## cubic NdB₆ (Pm3̄m, #221), neutral V_Nd center, cell size N_atoms = 28
GGA-PBEsol results
mean radial displacement of the defect's first coordination shell (positive outward): -0.009 Å
max. displacement of host atoms: 0.011 Å

## thortveitite-type Mg2As2O7 (C2/m), (110) surface, 5.1 Å film
GGA-PBEsol results
ionisation energy: 7.68 eV

## Suzuki-type MnNa₆Cl₈, neutral V_Cl center (5-fold site), cell size N_atoms = 30
GGA-PBEsol results
net μ_spin per cell: 9 Bohr magnetons
maximum atom-resolved spin moment: 4.322 Bohr magnetons

## Al4P3As (Pm)
mBJ results
calculated max. energy gap near E_F: 2.432 eV
calculated energy gap between occupied and unoccupied states: 2.432 eV

## Al₂Cd, (100) thin film, parent-cubic {110} orientation, with a thickness of about 7 Å
GGA-PBEsol results
a: 4.171 Å
lattice constant b: 9.150 Å
mean nearest-neighbour (NN) spacing: 2.770 Å
distance between the outermost atomic planes: 5.796 Å

## trigonal Al₂NAs (P3m1, #156)
SCAN results
calculated energy band gap: 0.00 eV

## V3Al3Bi2Sb (C2)
GGA-PBE results
mass per unit volume: 7.828 g cm⁻³
mean nearest-neighbour (NN) spacing: 2.783 Å
a: 5.122 Å
lattice constant b: 8.925 Å
unit cell dimension c: 7.179 Å
β (conventional cell): 90.20 °

## orthorhombic ordered Sc₀.₇₅In₀.₂₅N (Pmmm, #47), Cd_In center, site fraction 1/4
MS2 results
remark: doubtful
net μ_spin per cell: 0.405 Bohr magnetons
maximum atom-resolved spin moment: 0.067 Bohr magnetons

## (010)-oriented orthorhombic PdPtSi₂ surface (Pmc2₁, #26), 18.2 Å slab
PET-OMAD-S (machine-learned potential) results
E_surf: 2.12 J/m2

## SnTaSeS₃, isolated sheet
WC results
calculated energy band gap: 0.00 eV

## (001)-oriented rock salt RbCl surface, 16.3 Å slab
HSE06@PBE results
calculated minimum direct band gap: 6.091 eV
experiment: bulk RbCl (Fm-3m): band gap = 8.3 eV

## rhombohedral AlInNSb (R3m, #160), neutral In_Al center, cell size N_atoms = 28
r²SCAN results
D(E) averaged from about 0.4 eV below to about 0.4 eV above E_F: 0.207 states/eV per atom

## (001)-oriented orthorhombic VTa₂C₃ surface (Immm, #71), 4.6 Å slab
GGA-PBE results
D(E) averaged from about 0.2 eV below to about 0.2 eV above E_F: 0.701 states/eV per atom

## monoclinic ordered PbZr₀.₅Ti₀.₅O₃ (Pm, #6), neutral Hᵢ center, cell size N_atoms = 30
r²SCAN results
remark: doubtful
net μ_spin per cell: 0.999 Bohr magnetons
maximum atom-resolved spin moment: 0.441 Bohr magnetons

## tetragonal PdIrGe (P4/nmm, #129)
GGA-PBE results
D(E) averaged from about 0.2 eV below to about 0.2 eV above E_F: 0.688 states/eV per atom
C11: 211.3 GPa
C12: 120.2 GPa
C13: 142.7 GPa
C33: 249.7 GPa
C44: -5.49 GPa

## cubic ordered Cd₀.₂₅Hg₀.₇₅Te (P4̄3m, #215)
r²SCAN results
formation energy referenced to the F4̄3m phases of HgTe and CdTe: 4.177 meV per atom

## alpha-Sn (Fd3̄m, #227)
r²SCAN results
volume: 35.4 Å³/atom
experiment: volume = 34.19 Å³/atom (diffraction)

## (112̄0)-oriented hexagonal InAg surface (P6̄m2, #187), 9.7 Å slab
WC results
work function Φ: 3.82 eV

## (111)-oriented c-Si surface, slab thickness 9.5 Å, H-passivated
GGA-PBE results
nucleus-to-nucleus film thickness excluding hydrogen atoms: 7.046 Å
shortest distance between non-H atoms: 2.361 Å

## (110)-oriented orthorhombic SnTiS₄ surface (Imma, #74), 5.0 Å slab
GGA-PBEsol results
E_surf: 0.35 J/m2

## ferruccite (NaBF₄), (001) surface, 3.4 Å slab
GGA-PBE results
remark: doubtful: it includes the strain energy of another functional's geometry
E_surf: 0.10 J/m2

## GaAlN2 (Pmc21)
GGA-PBEsol results
calculated minimum direct band gap: 2.985 eV

## (110)-oriented zinc blende GaP surface (F4̄3m, #216), 9.7 Å slab
PET-OMAD-S (machine-learned potential) results
E_surf: 0.88 J/m2
experiment: surface energy = 1.9 J/m² (zinc-blende, (110) face)

## triclinic WSeS (P1̄, #2), Bi_Se center (site 1 of 2), site fraction 1/8
PBE+D3(BJ) results
a: 3.216 Å
lattice constant b: 5.565 Å
unit cell dimension c: 13.20 Å
average of the 3 shortest interatomic distances from the doping site: 2.874 Å
change in average atomic volume: 2.703 %

## (100)-oriented tetragonal Ti₄CS surface (I4̄m2, #119), 4.5 Å slab
GGA-PBE results
D(E) averaged from about 0.2 eV below to about 0.2 eV above E_F: 0.780 states/eV per atom

## GePbCSn (R3m)
rev-vdW-DF2 results
D(E) averaged from about 0.4 eV below to about 0.4 eV above E_F: 0.232 states/eV per atom

## MoRuP (P-62m)
GGA-PBE results
formation energy from the elements: -0.50 eV/atom

## (100)-oriented orthorhombic ordered In₀.₂Ga₀.₈P surface (Imm2, #44), 5.9 Å slab
GGA-PBE results
calculated minimum direct band gap: 0.807 eV

## (100)-oriented orthorhombic ordered In₀.₄Ga₀.₄Al₀.₂As surface (Imm2, #44), 6.2 Å slab
PET-OMAD-S (machine-learned potential) results
E_surf: 0.63 J/m2

## (112̄0)-oriented trigonal GeSi₃C₃Sn surface (P3m1, #156), 5.0 Å slab
DFT-LDA results
work function Φ: 4.78 eV

## (100)-oriented tetragonal SnRh₂V surface (I4/mmm, #139), 8.0 Å slab
r²SCAN results
remark: doubtful: it includes the strain energy of another functional's geometry
E_surf: 1.92 J/m2

## (100)-oriented orthorhombic CuCsCl₂Br surface (Cmcm, #63), 7.2 Å slab
GGA-PBE results
remark: doubtful: it includes the strain energy of another functional's geometry
E_surf: 0.17 J/m2